Computed values

crystal & space group & case & theory & calculated smallest direct gap [eV] & experimental value \\
\hline
Li3AgPCl(11-20) surface & No. 160 & 10.6 Å slab & WC & 1.585 & - \\
YSc4N5(100) surface & No. 12 & 9.4 Å slab & revPBE & 0.690 & - \\
chalcopyrite lithium selenogallate(110) surface & - & 10.4 Å slab & HSE06@PBE & 3.320 & bulk LiGaSe2 (I-42d): band gap 3.4 eV (powder, optical band gap) \\
ordered In0.5Ga0.5Se & No. 6 & 2D sheet, 1L & PBE+D3(BJ) & 1.837 & - \\
bismuth selenide chloride(001) surface & No. 62 & 7.8 Å slab & HSE06@PBE & 2.552 & - \\
YAlInN3(11-20) surface & No. 156 & 8.1 Å slab & DFT (PBE) & 1.012 & - \\
ordered AlP0.75As0.25(11-20) surface & No. 160 & 7.8 Å slab & DFT-LDA & 1.459 & - \\
In2AlSb3(11-20) surface & No. 156 & 4.5 Å slab & DFT (PBEsol) & 1.331 & - \\
ordered MoS0.5Se1.5 & No. 31 & - & HSEsol & 1.717 & - \\
Na2S & Pnma & (001) surface, 4.2 Å film & HSE06@PBE & 2.482 & - \\
rock-salt PbSe & Fm-3m & (001) surface, 6.2 Å film & r2SCAN meta-GGA & 1.696 & bulk PbSe (rocksalt, Fm-3m): smallest direct gap 0.29 eV (300 K, direct) \\
C & Fd-3m & (110) surface, 3.8 Å film, hydrogen-capped & HSE06@PBE & 3.590 & bulk C (diamond, Fd-3m): smallest direct gap 7.3 eV \\
2H-SnS2 & P-3m1 & sheet, 1 layer & PBE0@PBE & 3.385 & bulk SnS2 (P-3m1): smallest direct gap 2.88 eV (optical measurement) \\
wurtzite GaAs & P63mc & (10-10) surface, 10.4 Å film & GLLB-SC & 1.742 & bulk GaAs (sphalerite, F-43m): band gap 1.43 eV (at Γ) \\
BeZnO2(11-20) surface & No. 156 & 4.5 Å slab & DFT-LDA & 2.995 & - \\
ferroelectric lithium metatantalate(11-20) surface & - & 5.1 Å slab & HSE06@PBE & 5.673 & bulk LiTaO3 (R3c): smallest direct gap 4.9 eV (298 K) \\
rock-salt rubidium fluoride(001) surface & - & 8.6 Å slab & HSE06@PBE & 6.851 & bulk RbF (Fm-3m): band gap 10.3 eV \\
Pt3Se5S & No. 146 & 2D sheet, 1L & PBE+D3(BJ) & 1.542 & - \\
rock-salt calcia(110) surface & No. 225 & 3.4 Å slab & PBE0@PBE & 4.428 & bulk CaO (NaCl structure, Fm-3m): smallest direct gap 6.88 eV (2 K, at X) \\
Ba2PbAs2(100) surface & No. 36 & 4.5 Å slab & DFT (PBEsol) & 1.138 & - \\
ordered Sn0.5Ge0.5O2 & No. 14 & - & HSE06@PBE & 2.554 & - \\
InGaAlP3 & No. 8 & - & HSE06@PBE & 2.264 & - \\
ordered Zr0.25Hf0.75O2(010) surface & No. 65 & 10.4 Å slab & HSE06@PBE & 4.727 & - \\
ordered In0.5Al0.5N & No. 33 & - & PBE+D3 & 1.707 & In0.5Al0.5N (alloy, wurtzite, P63mc): optical gap 2.56 eV (film, sputtered on sapphire, degenerate n-type 10^20-10^21 cm-3, Burstein-Moss shifted) \\
MgZn2O3(001) surface & No. 71 & 13.5 Å slab & DFT (PBE) & 0.783 & MgZn2O3 (alloy, P63mc): band gap 3.99 eV (film, optical transmission) \\
vacancy-ordered double perovskite cesium hexabromoplatinate(IV) & - & - & HSE06@PBE & 2.406 & optical gap 1.88 eV (powder) \\
zinc-blende HgSe & F-43m & (110) surface, 8.9 Å film & HSE06 hybrid DFT & 1.266 & bulk HgSe (F-43m): band gap 0.0 eV (zero-gap material) \\
corundum-type indium sulphide(0001) surface & - & 11.7 Å slab & HSE06@PBE & 1.704 & bulk In2S3 (β, I41/amd): smallest direct gap 2.03 eV (300 K, optical) \\
ordered PbS0.5Se0.5 & No. 123 & - & optB88-vdW & 0.192 & PbS0.5Se0.5 (alloy, Fm-3m): band gap 0.33 eV (300 K) \\
rutile germanium oxide(100) surface & - & 6.6 Å slab & GLLB-SC & 4.655 & bulk GeO2 (rutile, P42/mnm): band gap 4.68 eV (10 K, optical absorption) \\
CsTlI2(10-10) surface & No. 164 & 4.5 Å slab & HSE06@PBE & 3.537 & - \\
zinc gallium sulfide(101) surface & No. 121 & 18.6 Å slab & HSE06+D4 & 3.032 & - \\